Simulation summary

| Compound | Space group | System | Method | Remark | Result | lab value |
|---|---|---|---|---|---|---|
| C8O4Te2 | Pnnm | - | PBEsol+D3(BJ) | - | calculated direct band gap 0.680 eV | - |
| Tl5Br4I | C2/m | - | OFR2 | - | calculated direct band gap 2.279 eV | - |
| NaBiTi2O6 | R3 | +1.2% biaxial strain in the (0001) plane | LDA | - | calculated direct band gap 2.647 eV | unstrained NaBiTi2O6 (alloy, R3c): band gap = 3.26 eV (diffuse reflectance) |
| Ga7P2As4Sb | R3m | - | r2SCAN+SOC | doubtful: the gap is so narrow that the bands may be crossed or inverted | calculated direct band gap 0.018 eV | - |
| Bi2O2Se | I4/mmm | +1.5% shear strain between [001] and [100] | HISS+SOC | - | calculated direct band gap 1.770 eV | - |
| Hf2MoWO10 | Pm | +1% (001) biaxial strain, out-of-plane dimension fixed | HSE06@PBE | - | calculated direct band gap 2.816 eV | - |
| sodium tetrathioarsenate | Pmn21 | at the lattice parameters of Ag3AsS4 | TASK | - | calculated direct band gap 2.691 eV | - |
| bismuthinite (Bi2S3) | Pnma | -1.5% biaxial strain in the (100) plane | CAM-B3LYP | - | calculated direct band gap 4.523 eV | Bi2S3 (Pnma): smallest direct gap = 1.7 eV (electrodeposited film) |
| LaHO2 | P21/m | - | r2SCANh | - | calculated direct band gap 5.441 eV | - |
| HfZr3SnO10 | R3m | - | LDA | - | calculated direct band gap 2.948 eV | - |
| SrMg5Se6 | C2/m | - | HSE12 | - | calculated direct band gap 3.510 eV | - |
| lutetium sesquiselenide | R-3 | - | TASK | - | calculated direct band gap 3.467 eV | - |
| Na3Ag3As2 | R-3m | uniaxial strain ε = +2.4% along [1-100] | HSE06 | - | calculated direct band gap 1.081 eV; strain energy Es 1.031 meV per atom; tension-positive uniaxial stress 0.583 GPa | - |
| lanthanum lutetium oxide | Imma | - | B1WC | - | calculated direct band gap 5.067 eV | LaLuO3 (perovskite, Pnma): optical gap = 5.6 eV |
| Zn2HgTe3 | P1 | +2.4% uniaxial strain along [001], other dimensions held | HSE06 | - | calculated direct band gap 0.712 eV; strain energy Es 3.953 meV per atom; tension-positive uniaxial stress 1.855 GPa | - |
| gallium monophosphide | Pa-3 | - | GGA-PBEsol | - | calculated direct band gap 0.215 eV | GaP (zincblende, F-43m): smallest direct gap = 2.78 eV (300 K, at zone centre) |
| stannic sulfide | - | 2D form | LDA (VWN) | - | calculated direct band gap 1.706 eV | - |
| Ba4Ca2SnGeTe8 | C2/m | [001]–[010] shear strain: +4.5% | B1WC | - | calculated direct band gap 2.247 eV | - |
| HgZnSSe | Cm | - | HSE06 | - | calculated direct band gap 1.151 eV | - |
| Sc2InSbO6 | R3 | at the lattice parameters of Sc2BiSbO6 | HSE06 | - | calculated direct band gap 3.238 eV | - |
| HfZrSTeSe2 | Pm | - | r2SCAN+D3(BJ) | - | calculated direct band gap 0.404 eV | - |
| wolframite indium orthotantalate | P2/c | - | HSE06 | - | calculated direct band gap 5.444 eV; hole effective mass (harmonic mean over directions) 1.889 mₑ | - |
| Cs5AuAs2 | R-3m | - | B1WC | - | calculated direct band gap 1.917 eV | - |
| Sb4N6O | Pnnm | - | LDA | - | calculated direct band gap 1.086 eV | - |